First-principles data

When a (010) slab of monoclinic SnGeO4 (No. 14) (slab thickness = 4.6 Å) is calculated with PW91, the calculated band gap E_g is 2.07 eV. We ran DFT (PBEsol) on monoclinic MgZn3O4 (No. 8) and found that its calculated band gap E_g is 1.27 eV. Measurements on Mg0.25Zn0.75O (alloy, wurtzite, P63mc) find a band gap of 3.8 eV (film, 300 K, optical absorption).